Task: estimate the r2SCAN-L result for Mg₂Cd₄S₃Se₃ (#156) (P = 3 GPa).
Answer: atomic volume 25.0 A^3/atom

Task: estimate the DFT (LDA) result for ZrPtS₄ (#8).
Answer: calculated band gap 0.00 eV

Task: estimate the rev-vdW-DF2 result for Hf₂ZrTi₃N₆ (#12) (under uniaxial strain of -0.8% in the [100] direction).
Answer: calculated band gap 0.00 eV

Q: What does r2SCAN+rVV10 give for BaCoSO (P21/m)?
A: The calculated band gap is 1.39 eV.
As measured, BaCoSO (Cmcm) has a band gap of 1.3 eV (single crystal, 295 K, optical conductivity from reflectance).